{"compound": "fluorite-type lanthanum dihydride", "method": "r2SCAN+rVV10", "theoretical Eg [eV]": 0.00, "experimental value": "band gap 0 eV (a metal, no gap)"}
{"compound": "orthorhombic KAu3Sn3", "space_group": "Pmmn, orthorhombic", "system": "(1 2 0) surface plane", "method": "r2SCAN", "surface energy [J/m2]": 0.50}
{"compound": "AlSbO4", "space_group": "P21212", "method": "r2SCAN+rVV10", "crystallographic density Dx [g/cm^3]": 5.89, "cohesive energy Ec [eV per atom]": 5.34}
{"compound": "orthorhombic CeRhAs", "space_group": "Pnma, orthorhombic", "method": "HSE06", "theoretical Eg [eV]": 0.47}